We ran HISS on 8H-ZnS (P63mc) (-2.4% biaxial strain in the (10-10) plane) (remark: without LO-TO splitting) and found that its highest Γ-point phonon frequency is 367 cm^-1. In the lab, unstrained ZnS (F-43m) shows a highest zone-centre phonon of 277 cm⁻¹ (Raman scattering at room temperature).
When Ca3SeC3 (P-6m2) (-2.25% uniaxial strain along [0001], other dimensions held) is calculated with SG4, the softest optical mode frequency at q = 0 (negative if unstable) is 79.16 cm^-1.
We ran PET-MAD-S 1.6 (machine-learned potential) on GaLaPt2Ti (I-4m2, #119) and found that its ΔEf is -1.1 eV per atom.
When AuIrO2 (P63/mmc) is calculated with HSE, the computed minimum vertical band gap is 2.769 eV.
When Sc2InGaN4 (R3m) (+2.4% uniaxial strain along [0001]) is calculated with r²SCAN, the volume is 11 Å3/atom.
When GaOSc3 (Pmmm, #47) is calculated with GGA-PBEsol, the ΔEf is -1.5 eV per atom.
We ran r2SCAN+D3(BJ) on In3Pd3Pt3Sc2Zr (Imm2, #44) (+2% biaxial strain parallel to (100)) and found that its density of states within about 0.4 eV of the Fermi energy is 0.488 states/eV per atom, its E_strain is 9.625 meV per atom and its average in-plane normal stress (+ tensile, − compressive) is 4.238 GPa.
When MgRhZr (P4/nmm, #129) is calculated with LDA, the volume is 17 Å3/atom.
When ordered In0.5Ga0.5N (R-3m, #166) (at a pressure of 6 GPa) is calculated with GGA-PBEsol (remark: without LO-TO splitting), the highest Γ-point phonon frequency is 587 cm^-1.
We ran r2SCAN+SOC on AgAsCl6K (C2, #5) and found that its computed bandgap is 0.0 eV.
When Ti2Pt (I4/mmm) is calculated with rev-vdW-DF2, the softest optical mode frequency at q = 0 (negative if unstable) is 144.4 cm^-1.
When AgAlCdTe3 (Cm, #8) is calculated with GGA-PBEsol, the Debye temperature ΘD from the average sound velocity is 177.9 K.